Calculated properties

When rhombohedral Zr3Mo3GaSn (R3, no. 146) (uniaxially strained by +0.75% along [1-100]) is calculated with LDA, the atomic volume is 17.5 Å^3/atom.

We ran CHGNet 0.3.0 (machine-learned potential) on Cr3O (P-31c) and found that its atomic volume is 10.0 Å^3/atom.

We ran PET-OMat-S (machine-learned potential) on rhombohedral CrMnTe2 (R3m, no. 160) and found that its atomic volume is 30.5 Å^3/atom.

When γ-Cu3Sn is calculated with PET-OMat-S (machine-learned potential), the atomic volume is 14.5 Å^3/atom. Measurements on Cu3Sn (Cmcm) find a volume of 14.29 Å³/atom (293 K, diffraction).

When Na2CaNI (P4/mmm) (-3% uniaxial strain along [100]) is calculated with PBE+D2, the atomic volume is 21.4 Å^3/atom.

We ran PBEsol on rutile WO2 and found that its atomic volume is 10.9 Å^3/atom. When WO2 (P21/c) is measured, the volume is 11.09 Å³/atom (diffraction).

We ran MACE-MPA-0 (machine-learned potential) on orthorhombic Ti2NbVO8 (Cmm2, no. 35) (uniaxially strained by +1.2% along [010]) and found that its atomic volume is 11.3 Å^3/atom.

When cubic BaPbNb2O6 (Fm-3m, no. 225) is calculated with vdW-DF-cx, the atomic volume is 13.5 Å^3/atom.

When tetragonal HfSe2 (P42/nmc, no. 137) (external pressure of 2 GPa) is calculated with MS2, the atomic volume is 22.7 Å^3/atom.

We ran LDA on antifluorite Ir2P and found that its atomic volume is 14.0 Å^3/atom. Measurements on Ir2P (Fm-3m) find a volume of 14.19 Å³/atom (diffraction).

We ran PBEsol on cubic LuIn3 (Pm-3m, no. 221) and found that its atomic volume is 23.2 Å^3/atom. When it is measured, the volume is 23.59 Å³/atom (diffraction).

When rhombohedral SbI3 (R-3) is calculated with PBE+D3(BJ), the atomic volume is 40.3 Å^3/atom. Experiment gives it a volume of 42.20 Å³/atom (diffraction).

We ran PBE on orthorhombic FePtPdNi (Pmmm, no. 47) ((010)-plane biaxial strain: -1.2%) and found that its atomic volume is 13.5 Å^3/atom.

We ran PBE+D3(BJ) on orthorhombic SbSI (Pnma, no. 62) and found that its atomic volume is 28.8 Å^3/atom. Experiment gives SbSI (Pnma) a volume of 29.73 Å³/atom (diffraction).

We ran PBE+D3(BJ) on CaO3 (Pmm2) and found that its atomic volume is 11.0 Å^3/atom.

We ran PET-OMAD-S (machine-learned potential) on tetragonal C3Si (P-4m2, no. 115) ((001)-plane biaxial strain: -2%) and found that its atomic volume is 7.7 Å^3/atom.

We ran r2SCAN+D3(BJ) on trigonal Cd2AsCl (P3m1, no. 156) and found that its atomic volume is 28.7 Å^3/atom.

We ran MACE-MPA-0 (machine-learned potential) on La4Y2O9 (C2/m) and found that its atomic volume is 15.7 Å^3/atom.

We ran PBE+D3(BJ) on Mo4S5Se3 (Pm) (+1.6% biaxial strain in the (001) plane) and found that its atomic volume is 18.7 Å^3/atom.

When antiperovskite MgCCo3 (Pm-3m, no. 221) (FM state) is calculated with PBE, the atomic volume is 10.7 Å^3/atom.

When Ca2TaTiO6 (Fm-3m) is calculated with PBEsol, the atomic volume is 12.0 Å^3/atom.

When orthorhombic TiNiSi ((001)-plane biaxial strain: -2%) is calculated with PET-OMAD-S (machine-learned potential), the atomic volume is 12.5 Å^3/atom. When unstrained TiNiSi (Pnma) is measured, the volume is 13.19 Å³/atom (diffraction).

When SiO2 (P6222) (-2.4% biaxial strain in the (0001) plane) is calculated with non-SCC DFTB (tight binding), the atomic volume is 12.8 Å^3/atom. As measured, unstrained SiO2 (P6222) has a volume of 13.23 Å³/atom (diffraction).

When KLaZrTiO6 (I-4) (+3% biaxial strain in the (001) plane) is calculated with PBEsol, the atomic volume is 13.2 Å^3/atom.